Calculated properties

CuSnF₆ in P1̄, No. 2, -4.5% uniaxial strain along [010]; r2SCAN; V/N 12.7 A^3/atom; vs experimental value: unstrained CuSnF6 (P-1): volume 13.44 Å³/atom (diffraction)
NaSiH in P2₁/m, No. 11; AM05; V/N 16.8 A^3/atom